First-principles data

Ru2CoPt4Cu [P4/mmm, no. 123], -1.5% biaxial strain in (001), no Poisson relaxation; r²SCAN-L; density of states within about 0.2 eV of the Fermi energy: 0.939 states/eV per atom; electron spin polarization in an energy window around E_F: -14.99 %; maximum atom-resolved spin moment: 1.934 μB
V5WRu4 [P4/mmm, no. 123]; MS1; density of states within about 0.2 eV of the Fermi energy: 1.183 states/eV per atom
Au2Pb3 [P6_3/mmc, no. 194]; GGA-PBEsol; density of states within about 0.2 eV of the Fermi energy: 0.495 states/eV per atom
WMoRu2 [P4/mmm, no. 123]; r²SCAN; density of states within about 0.2 eV of the Fermi energy: 0.971 states/eV per atom; average electron speed at the Fermi level: 5.447 10⁵ m/s; arithmetic mean of the Voigt and Reuss shear moduli: 130.6 GPa; modulus of elasticity (Hill average): 343.8 GPa; second-order elastic constant C11: 551.5 GPa; second-order elastic constant C12: 136.5 GPa
Hf2CTe [P6_3/mmc, no. 194]; HSE; density of states within about 0.2 eV of the Fermi energy: 0.154 states/eV per atom
UPt2Sn [P6_3/mmc, no. 194], +2.4% biaxial strain in (0001), no Poisson relaxation; r²SCAN; density of states within about 0.2 eV of the Fermi energy: 1.180 states/eV per atom; electron spin polarization in an energy window around E_F: 36.48 %; maximum atom-resolved spin moment: 2.034 μB
YC [Cmcm], on the lattice of YB; r²SCAN; density of states within about 0.2 eV of the Fermi energy: 0.503 states/eV per atom; average electron speed at the Fermi level: 4.558 10⁵ m/s
Fe2AlB2 MAB phase, +2.4% axial strain in the [100] direction; GGA-PBEsol; density of states within about 0.2 eV of the Fermi energy: 0.512 states/eV per atom; electron spin polarization in an energy window around E_F: -10.04 %; maximum atom-resolved spin moment: 1.212 μB; energy relative to the unstrained structure: 5.238 meV per atom; tension-positive uniaxial stress: 7.912 GPa [measured: unstrained Fe2AlB2 (Cmmm): ordered moment 1.19 μB (powder, for Fe, 2 K, saturation magnetization per Fe atom)]
Ni3Cu5 [P4mm], +1% uniaxial strain along [110]; DFT-LDA; density of states within about 0.2 eV of the Fermi energy: 0.931 states/eV per atom
Na6CdSn2 [C2/m, no. 12]; PBEsol+D3; density of states within about 0.2 eV of the Fermi energy: 0.146 states/eV per atom
Al5As2Sb3 [R-3m, no. 166], -2% axial strain in the [0001] direction; r²SCAN; density of states within about 0.2 eV of the Fermi energy: 0.369 states/eV per atom; energy relative to the unstrained structure: 2.723 meV per atom; tension-positive uniaxial stress: -1.940 GPa
NpPd2Si2 [I4/mmm, no. 139], +3.6% isotropic strain within the (110) plane; AM05 (remark: not the ground state); density of states within about 0.2 eV of the Fermi energy: 1.972 states/eV per atom; electron spin polarization in an energy window around E_F: 73.74 %; maximum atom-resolved spin moment: 3.563 μB
Y2BiC2 [I4/mmm, no. 139]; HSE; density of states within about 0.2 eV of the Fermi energy: 0.280 states/eV per atom
CrIr2Zn [P4/mmm, no. 123]; GGA-PBEsol; density of states within about 0.2 eV of the Fermi energy: 0.679 states/eV per atom; average electron speed at the Fermi level: 4.885 10⁵ m/s; arithmetic mean of the Voigt and Reuss shear moduli: 134.1 GPa; modulus of elasticity (Hill average): 345.1 GPa; second-order elastic constant C11: 542.9 GPa; second-order elastic constant C12: 111.5 GPa
Mn2AlZn [P4/mmm]; DFT-LDA; density of states within about 0.2 eV of the Fermi energy: 0.642 states/eV per atom; average electron speed at the Fermi level: 2.788 10⁵ m/s; electron spin polarization in an energy window around E_F: -54.45 %; maximum atom-resolved spin moment: 2.067 μB; MCA energy (positive for easy-axis anisotropy): -0.049 meV per atom; magnetocrystalline anisotropy energy per unit volume (positive values favor an easy axis): -0.652 MJ/m³
MnZn4Cd2 [I4/mmm, no. 139]; r²SCAN+rVV10 (remark: not the ground state); density of states within about 0.2 eV of the Fermi energy: 0.477 states/eV per atom; electron spin polarization in an energy window around E_F: -30.84 %; maximum atom-resolved spin moment: 3.611 μB